At the r2SCAN level, triclinic Sn₁₅MnBi₁₆O₅₆ in No. 2 shows a cell volume per atom of 13.7 Å³ per atom.
According to r2SCAN, orthorhombic AlLa₃O₆ in No. 36 has a cell volume per atom of 15.5 Å³ per atom.
At the r2SCAN level, triclinic CrNb₈Lu₇C₁₆ in No. 2 (ISPIN = 1) shows a cell volume per atom of 12.2 Å³ per atom.
In experiments on LuN (Fm-3m), the volume is 13.53 Å³/atom (diffraction). According to r2SCAN, rock salt LuN has a cell volume per atom of 13.4 Å³ per atom.
According to r2SCAN, Pd6Ag5Sb in Pmmm has a cell volume per atom of 16.3 Å³ per atom.
In the lab, In2Co (Fddd) shows a volume of 18.46 Å³/atom (diffraction). According to r2SCAN+rVV10, orthorhombic In₂Co in No. 70 has a cell volume per atom of 18.2 Å³ per atom.
At the r2SCAN level, cubic Ga₁₆Pd₇Sc₆ in No. 225 shows a cell volume per atom of 16.6 Å³ per atom.
As measured, NdCo2B2 (P-1) has a volume of 12.69 Å³/atom (300 K, diffraction). According to r2SCAN, NdCo2B2 in I4/mmm has a cell volume per atom of 12.6 Å³ per atom.
According to r2SCAN, orthorhombic In₅Rh₆Mn in No. 65 has a cell volume per atom of 16.1 Å³ per atom.
According to r2SCAN, V3Fe4Ga in R-3m has a cell volume per atom of 12.6 Å³ per atom.
In the lab, CdP2 (Pna21) shows a volume of 23.07 Å³/atom (diffraction). At the r2SCAN level, CdP2 in Pna21 shows a cell volume per atom of 23.4 Å³ per atom.
According to HSE06+D3, triclinic In(CH₂N₂)(CH₃PO₃N₂)(CH₅PO₃N₂)₂(OH)·2H₂O in No. 1 has a cell volume per atom of 9.2 Å³ per atom.